Ta₂Se in P6₃/mmc, #194 by r2SCAN+rVV10, for the best-conducting or the mean polarisation (remark: above a zero of ε1 at 1.69 eV that is too damped to count) → lowest plasmon energy for the most conductive or the average polarisation 21.93 eV
VCo2Ni in R-3m, (02-21) surface by PBEsol → work function φ 4.84 eV
La4P3Se in Cmmm by r²SCAN → V/N 28.0 Å^3/atom
Ni₂FeSbO₆ in R3, #146 by r²SCAN → formation energy -1.44 eV per atom
Ba₃Au₂O in Cmcm, #63 by r2SCAN+rVV10 → magnetization M 0.00 Bohr magnetons per atom
HoCuAs₂ in P4/nmm, #129 by r²SCAN (remark: 4f moments left out) → magnetization M 0.00 Bohr magnetons per atom
Sc4AsSe3 in I4/mmm by isotropic Eliashberg theory in r2SCAN → isotropic Migdal–Eliashberg critical temperature 0.2 K
rock-salt calcium telluride in Fm3̄m, #225 by HSE06 → calculated VBM–CBM gap 2.29 eV [experiment: optical gap 4.1 eV]
AgZnInSe3 in Cm by G0W0 from r2SCAN, with spin-orbit coupling where it matters, at 300 K → electron DOS effective mass (G0W0) 0.10 m₀
SrHf(BO₃)₂ in R3̄, #148 by HSE06 → maximum directional lattice thermal conductivity κ_lat at T = 300 K (BTE with HSE06 force constants) 5.64 W/m·K
Ge₂Te₃ in C2/c, #15 by HSEsol → V/N 33.6 Å^3/atom
CoSn(PO₄)₂ in C2/m, #12 by r2SCAN+U → elastic shear modulus 61 GPa, Young's modulus E 150 GPa
tristrontium silicate (Sr₃SiO₅) in I4/mcm, #140, (101) face by r²SCAN → ionization potential (IP) 4.43 eV
CdAlSbTe in R3m by r2SCANh → total (electronic + ionic) dielectric constant 10.8
Hg₂CdTe₃ in Cc, #9 by r²SCAN → calculated Kane energy at the minimum direct band gap 11.74 eV
BaSm₂CoO₅ in Immm, #71 by r2SCAN+U → D_calc 7.33 g/cm3, energy above the convex hull of competing phases -31 meV atom⁻¹
Cu₃In₂GaS₆ in C2, #5 by HSE06 → calculated VBM–CBM gap 1.55 eV
ordered Cs₀.₅Na₀.₅F in Cmcm, #63 by r2SCAN+rVV10 → bulk elastic modulus 32 GPa
rutile-type ZrO2 in P42/mnm by r²SCAN → maximum directional lattice thermal conductivity at 300 K from the Boltzmann transport equation with r2SCAN 23.40 W/m·K
Co₄GeB in Pnma, #62 by r²SCAN → V/N 10.3 Å^3/atom
NaTa3O8 in P21/c by HSE06 (remark: without LO-TO splitting) → highest phonon wavenumber at q = 0 (without LO–TO splitting) 942 cm^-1
Pt₈In₂As(001) slab in P4/mmm, #123 by r²SCAN → work function φ 5.30 eV
Zn₂GaO₂N in Cmc2₁, #36, temperature: 600, bands: hse06, carriers: electrons, doping: 19 by strained cells' levels (r2SCAN, without spin-orbit coupling) → deformation potential constant E_1 for electrons 4.5 eV
La₃Pd₄ in R3̄, #148 by r²SCAN → V/N 23.5 Å^3/atom